Simulation summary

Formula & Symmetry & System & measured & Method & Result \\
\hline
B2 RuAl & - & +2.4% (001) biaxial strain & - & MACE-MPA-0 (machine-learned potential) & minimum optical phonon frequency ω$_{min}$ at the Γ point (imaginary modes negative) 257.7 1/cm \\
ordered Sc$_{0.25}$In$_{0.5}$Ga$_{0.25}$N & C2/m & - & - & revTPSS & CBM effective mass 0.11 m₀ \\
HgAs$_2$O$_6$ & P$\bar{3}$1m & +0.75% (0001) biaxial strain & unstrained HgAs2O6 (P-31m): volume 11.28 Å³/atom (293 K, diffraction) & PET-OMat-S (machine-learned potential) & volume per atom 12.2 Å³/atom \\
NbWS$_2$Te$_2$ & P$\bar{6}$m2 & +5.4% shear deformation between [11$\bar{2}$0] and [1$\bar{1}$00] & - & PBE+D3(BJ) & density of electronic states g(E) within roughly 0.2 eV on either side of the Fermi level 0.606 states/eV per atom; energy difference ΔE with respect to the unstrained lattice 8.544 meV per atom; shear stress 2.709 GPa \\
NiPtGeSi & Pm & - & - & DFT-PBE & ΔH$_f$ -0.47 eV per atom \\
ordered Si$_{1.5}$Ge$_{1.5}$N$_4$ & Pm & +2.25% (010) biaxial strain & - & MACE-MPA-0+D3(BJ) (machine-learned potential) & volume per atom 11.8 Å³/atom \\
PbTiO2Te & I4mm & at 5 GPa & - & DFT-r2SCAN & density of electronic states g(E) within roughly 0.2 eV on either side of the Fermi level 0.261 states/eV per atom \\
niobium tungsten rhenium sulfide NbWReS$_6$ & - & free-standing 2D crystal, biaxial in-plane strain ε = +1.2% & - & HSE06@PBE & ionization energy 5.87 eV \\